First-principles data

compound  symmetry  system  method  remark  result  expt.
HfTiSe4  Pc, no. 7  -  LAK  -  hole mass (harmonic mean over directions) 1.050 m_e  -
GaAl2As2Sb  Cm, no. 8  -  PBEsol  -  volume 25.4 Å³ per atom  -
InBPBi  Pmm2  -  MACE-MPA-0 (machine-learned potential)  doubtful: it relaxed to a cell whose proportions differ from the given one's by over 8%  formation energy 0.14 eV per atom  -
In2NAs  P3m1, no. 156  -  CHGNet 0.3.0 (machine-learned potential)  doubtful: it relaxed to a cell whose proportions differ from the given one's by over 8%; without LO-TO splitting  highest zone-center phonon 272 cm⁻¹  -
SrPd2Ge2  I4/mmm, no. 139  -  PBEsol  -  resistivity times mean free path, ρλ (along c) 11.57 10⁻¹⁶ Ω m²  -
delta′-niobium mononitride  -  -0.8% uniaxial strain along [1-100]  LAK  -  density of states within about 0.2 eV of the Fermi level 0.276 states/eV per atom; mean Fermi velocity 4.367 10⁵ m/s  -
VMoN2  P-6m2  -  PBEsol  without LO-TO splitting  highest zone-center phonon 640 cm⁻¹  -
ReAsBr  P-6m2, no. 187  -  PBE+rVV10L  -  density of states within about 0.2 eV of the Fermi level 1.014 states/eV per atom  -
potassium acid sulfate (KHSO4)  P2_1/c, no. 14  -  PBE  doubtful: it includes the strain energy of another functional's geometry  formation energy -1.52 eV per atom  KHSO4 (Pbca): formation enthalpy = -1160.6 kJ/mol (298.15 K)
Sn7C  P-43m, no. 215  -1.5% biaxial strain in the (001) plane  PBE  without LO-TO splitting  highest zone-center phonon 416 cm⁻¹  -
PbHgSTe  P3m1, no. 156  on the lattice of CdHgSTe  PBE  -  computed band gap 0.00 eV  -
ZrSi2Ge3  P3m1, no. 156  -  PBE  -  formation energy 0.18 eV per atom  -
vanadium diselenide (VSe2)  P-3m1, no. 164  on the lattice of HfSe2  PBE+D3(BJ)  -  density of states at the Fermi level 0.725 states/eV per atom; mean Fermi velocity 1.605 10⁵ m/s; spin polarisation near the Fermi level 75.86 %; largest spin moment on one atom 1.336 μB  -
cinnabar-type mercuric telluride  -  -  r2SCAN  -  elastic constant C44 14.94 GPa; Poisson's ratio (Hill average) 0.205; longitudinal speed of sound in a polycrystal 1.773 km/s; transverse speed of sound in a polycrystal 1.080 km/s; elastic Debye temperature 110.9 K  HgTe (F-43m): Poisson's ratio = 0.344 (isotropic average of measured elastic constants), longitudinal speed of sound = 2.76 km/s (298 K); HgTe (sphalerite, F-43m): Debye temperature = 141 K
TaNbAsP  Imm2, no. 44  -0.8% biaxial strain in the (100) plane  PBE  doubtful: the k-mesh, or the interpolation on it, may be too coarse  density of states within about 0.2 eV of the Fermi level 0.146 states/eV per atom  -
K2TaNbO6  P4/mmm, no. 123  -  MACE-MPA-0 (machine-learned potential)  without LO-TO splitting  highest zone-center phonon 801 cm⁻¹  -